Task: estimate the PBEsol result for Y₄Hf₃ (I4/mmm).
Answer: E_form 0.13 eV/atom

Q: What does SevenNet-0 (machine-learned potential) give for Zr₂TlN (P6₃/mmc)?
A: The E_form is -0.98 eV/atom.

Q: What does r²SCAN+rVV10 give for Li₄H₁₆As₃PC₄O₁₂ (P1) (remark: doubtful: it includes the strain energy of another functional's geometry)?
A: The E_form is -1.10 eV/atom.

Task: estimate the HSE06 result for MoRuAl (P6̄m2).
Answer: E_form -0.18 eV/atom

Task: estimate the r²SCAN+D3(BJ) result for C10Br8N2 (P21/c).
Answer: E_form 0.33 eV/atom

Task: estimate the optB86b-vdW result for ordered TiTa₀.₅Nb₀.₅NiGe₅ (I4/mmm) (remark: doubtful: it includes the strain energy of another functional's geometry).
Answer: E_form -0.07 eV/atom

Q: What does r²SCAN+rVV10 give for TiCo2Ge (Pm-3m) (remark: doubtful: it includes the strain energy of another functional's geometry)?
A: The E_form is -0.35 eV/atom.
As measured, TiCo2Ge (Fm-3m) has a formation enthalpy of -237.2 kJ/mol (powder, 298 K, high-temperature direct synthesis calorimetry).

Q: What does BLYP give for Pb₃Cu₂Zn₂P₄ (P3̄m1) (remark: doubtful: it includes the strain energy of another functional's geometry)?
A: The E_form is -0.01 eV/atom.

Q: What does r2SCAN give for Cd₄SnS₂Se₃ (R3̄m)?
A: The E_form is -0.61 eV/atom.

Q: What does PET-OMat-S (machine-learned potential) give for Zr₃FeCu (Fmmm)?
A: The E_form is -0.12 eV/atom.

Task: estimate the PBEsol result for Au₆Mn₅ (Immm) (remark: not the ground state).
Answer: E_form 0.11 eV/atom

Q: What does TM give for Sc₃Sb₂Te (P6₃/mmc) (remark: doubtful: it includes the strain energy of another functional's geometry)?
A: The E_form is -1.10 eV/atom.

Task: estimate the r2SCAN result for Ta₂NbSe₄ (Pm).
Answer: E_form -0.90 eV/atom

Q: What does r²SCAN+D3(BJ) give for C6H8N2O4 (P21/c)?
A: The E_form is -0.47 eV/atom.

Task: estimate the PBEsol result for AuSn₂Te₃ (Immm).
Answer: E_form -0.17 eV/atom

Task: estimate the PBEsol result for Pb₅HgS₄Se₂ (P6̄m2).
Answer: E_form -0.35 eV/atom

Task: estimate the LDA result for PbIr2S6 (P-31m) (remark: doubtful: it includes the strain energy of another functional's geometry).
Answer: E_form -0.34 eV/atom

Q: What does LDA give for C₁₂F₈N₄S₂ (C2/m) (remark: doubtful: it includes the strain energy of another functional's geometry)?
A: The E_form is -0.38 eV/atom.

Q: What does PBEsol give for barium manganite (BaMnO₃) (P3̄m1) (remark: not the ground state)?
A: The E_form is -2.32 eV/atom.

Q: What does PBEsol give for Sc₂CrNi₉ (P4/mmm)?
A: The E_form is -0.28 eV/atom.

Q: What does PBEsol give for TiIrO₃ (R3̄m)?
A: The E_form is -0.67 eV/atom.

Q: What does PBEsol give for GaSiP (R3m)?
A: The E_form is -0.25 eV/atom.

Q: What does rVV10 give for HfSnZnN (Cmcm)?
A: The E_form is -0.31 eV/atom.

Q: What does LDA give for CsScCdCl₆ (P312) (remark: doubtful: it includes the strain energy of another functional's geometry)?
A: The E_form is -1.95 eV/atom.

Q: What does BEEF-vdW give for Pd₂Cd (C2/m)?
A: The E_form is -0.33 eV/atom.

Task: estimate the r2SCAN result for WCoRu3 (Cm).
Answer: E_form 0.13 eV/atom

Q: What does MACE-MPA-0 (machine-learned potential) give for Zn₃SnSeTe₃ (R3m)?
A: The E_form is -0.27 eV/atom.

Q: What does HSE06 give for HgSnAs₂ (Cm) (remark: doubtful: it includes the strain energy of another functional's geometry)?
A: The E_form is -0.02 eV/atom.

Q: What does r2SCAN give for NbTa₄PtAl₂ (Pm)?
A: The E_form is -0.37 eV/atom.

Q: What does SG4 give for TaV₂Si₆ (C222)?
A: The E_form is -0.66 eV/atom.

Q: What does r2SCAN give for Y₂Ag₄In₃ (P3̄m1)?
A: The E_form is -0.34 eV/atom.

Q: What does HSE06 give for ZrCdAl₂ (P4/mmm)?
A: The E_form is -0.41 eV/atom.